Computed values

brucite H2MgO2 was studied in r2SCAN+D4, where its a equals 3.135 Å and its unit cell dimension c equals 4.632 Å. As measured, it has a = 3.147, c = 4.769 Å (brucite, 299 K, X-ray diffraction).

orthorhombic cesium mercury sulfide Cs2Hg3S4 (Ibam) (at the r2SCAN+rVV10 geometry) was studied in HSE, where its calculated band gap equals 2.91 eV. As measured, it has an optical gap of 2.8 eV (roughly, at an unstated temperature).

Within r2SCANh, CoP2 (P21/c) is found to have an a of 5.501 Å, a lattice constant b of 5.511 Å, a unit cell dimension c of 5.564 Å and a unit-cell angle β of 114.76 degrees. Measurements on it find a = 5.55, b = 5.54, c = 5.61 Å (powder, on the paper's own axes).

cubic Cs (Im-3m) was studied in DFT-LDA, where its magnetic moment per atom equals 0.00 μB/atom.

tetragonal CsO2 (I4/mmm) was studied in HSEsol, where its volume per atom equals 22.8 Å³/atom. Experimentally, it has a volume of 24.55 Å³/atom (diffraction).

orthorhombic BiPS4 (Ibca) was studied in revPBE, where its volume per atom equals 28.2 Å³/atom. In the lab, it shows a volume of 24.13 Å³/atom (diffraction).

MnP-type CoP was studied in vdW-DF-cx, where its bulk modulus B0 equals 210 GPa.

Within rVV10, cubic barium boride BaB6 (Pm-3m) is found to have an isotropic shear modulus of 132 GPa, an isotropic Young's modulus of 304 GPa, a Poisson's ratio (polycrystalline average) of 0.155, a C11 of 379 GPa, a C12 of 30.3 GPa and a C13 of 30.3 GPa. Experiment gives it a Young's modulus of 385.4 GPa (293 K).